{"formula": "Ga3Al2N4Sb", "sg": "Cm, no. 8", "xc": "MACE-MPA-0 (machine-learned potential)", "mean atomic volume [A^3/atom]": 13.8}
{"formula": "Re3S4Se2", "sg": "P3m1", "xc": "r2SCAN-L", "N(E) within ~0.2 eV of E_F [states/eV per atom]": 0.955}
{"formula": "Hf4ZrN4", "sg": "I4/m, no. 87", "case": "-0.5% isotropic strain within the (001) plane", "xc": "PET-MAD-S 1.6 (machine-learned potential)", "elastic strain energy [meV per atom]": 1.050, "half-trace of the in-plane stress tensor (compression negative) [GPa]": -2.588}
{"formula": "Ti8Cr", "sg": "I4/mmm, no. 139", "xc": "PET-OMat-S (machine-learned potential)", "mean atomic volume [A^3/atom]": 16.6}
{"formula": "CoRu5Sn6", "sg": "C2/m", "case": "-2.4% biaxial strain in the (001) plane", "xc": "r²SCAN", "remark": "doubtful", "elastic strain energy [meV per atom]": 14.57, "half-trace of the in-plane stress tensor (compression negative) [GPa]": -4.410}
{"formula": "NaLiMgZrSe4", "sg": "P2/m, no. 10", "case": "uniaxial [100] strain of -1%", "xc": "HSE", "CBM effective mass [m0]": 0.48}
{"formula": "AlNi2Cu5", "sg": "C2/m", "xc": "r²SCAN", "cell parameter a [angstrom]": 8.109, "length of lattice vector b [angstrom]": 3.542, "unit-cell parameter c [angstrom]": 7.070, "volumetric mass density [g/cm3]": 8.401, "average distance from each atom to its closest neighbor [angstrom]": 2.488, "β angle of the conventional unit cell [deg]": 115.9}
{"formula": "Sc5RuPd4", "sg": "P4/mmm", "xc": "GGA-PBEsol", "bulk modulus [GPa]": 131}
{"formula": "Sr6AsP2At3", "sg": "C2/m", "case": "C2/m order with 33% unlike pairs", "xc": "HSE", "volumetric mass density [g/cm3]": 4.906, "average distance from each atom to its closest neighbor [angstrom]": 3.185, "cell parameter a [angstrom]": 7.935, "length of lattice vector b [angstrom]": 13.74, "unit-cell parameter c [angstrom]": 16.26, "β angle of the conventional unit cell [deg]": 99.36}
{"formula": "MnGe", "sg": "P6/mmm, no. 191", "xc": "BEEF-vdW", "N(E) within ~0.2 eV of E_F [states/eV per atom]": 0.476, "spin polarisation near the Fermi level [%]": -22.93, "maximum local spin moment [Bohr magnetons]": 2.135, "experiment": "MnGe (P213): ordered moment = 1.81 μB (for Mn, in a model of a helix of constant moment, at 1.8 K, by neutron diffraction, on a powder)"}
{"formula": "KAg2AsCl6", "sg": "R3, no. 146", "case": "in the KAg2SbCl6 lattice", "xc": "TASK", "remark": "doubtful", "CBM effective mass [m0]": 2.79}
{"formula": "Ga7P4Sb3", "sg": "R3m, no. 160", "case": "+1.5% isotropic strain within the (11-20) plane", "xc": "r²SCAN", "elastic strain energy [meV per atom]": 4.520, "half-trace of the in-plane stress tensor (compression negative) [GPa]": 2.153}
{"formula": "FePd4Ni4", "sg": "I4/mmm, no. 139", "case": "+3% isotropic strain within the (110) plane", "xc": "r²SCAN", "N(E) within ~0.2 eV of E_F [states/eV per atom]": 0.788, "spin polarisation near the Fermi level [%]": -66.82, "maximum local spin moment [Bohr magnetons]": 3.406, "elastic strain energy [meV per atom]": 12.57, "half-trace of the in-plane stress tensor (compression negative) [GPa]": 4.761}
{"formula": "Ge4SiC", "sg": "P3m1, no. 156", "xc": "GGA-PBEsol", "mean atomic volume [A^3/atom]": 18.5}
{"formula": "La2VNiO6", "sg": "R-3, no. 148", "case": "-0.5% isotropic strain within the (0001) plane", "xc": "r²SCAN", "remark": "not the ground state", "cell parameter a [angstrom]": 5.542, "unit-cell parameter c [angstrom]": 13.22, "volumetric mass density [g/cm3]": 6.849, "average distance from each atom to its closest neighbor [angstrom]": 2.032, "min. La–1NN distance [angstrom]": 2.407, "maximum distance from La to its first-shell neighbors [angstrom]": 2.407}
{"formula": "CdZn5Se4Te2", "sg": "P31m, no. 157", "case": "+0.8% isotropic strain within the (0001) plane", "xc": "HSE", "strain perpendicular to the (0001) plane [%]": -0.476}
{"formula": "Pb3O4", "sg": "Pbam, no. 55", "case": "external pressure of 3 GPa", "xc": "HISS", "CBM effective mass [m0]": 0.47}
{"formula": "UPdCu4", "sg": "F-43m", "xc": "MACE-MPA-0 (machine-learned potential)", "bulk modulus [GPa]": 126}
{"formula": "B5H9", "sg": "I4mm", "xc": "r2SCAN+D3(BJ)", "mean atomic volume [A^3/atom]": 8.9, "experiment": "volume = 9.85 Å³/atom (diffraction)"}
{"formula": "HgTa2O6", "sg": "P4_2/mnm, no. 136", "xc": "N12-SX", "computed band gap [eV]": 3.80}
{"formula": "Hf3Pt5", "sg": "Pbam", "xc": "BLYP", "remark": "doubtful: the average over energy may be far from the value at the Fermi level itself, and can even change the other way", "N(E) within ~0.4 eV of E_F [states/eV per atom]": 0.531}
{"formula": "BaSrRu2O6", "sg": "Imm2, no. 44", "xc": "GGA-PBEsol", "mean atomic volume [A^3/atom]": 12.3}
{"formula": "Ga3Al2PSb4", "sg": "R3m, no. 160", "case": "uniaxial [11-20] strain of -2.4%", "xc": "DFT-LDA", "N(E) within ~0.2 eV of E_F [states/eV per atom]": 0.027}
{"formula": "ReTi2S2Se4", "sg": "P3m1, no. 156", "xc": "DFT-LDA", "remark": "doubtful: it includes the strain energy of another functional's geometry", "formation energy [eV atom⁻¹]": -0.84}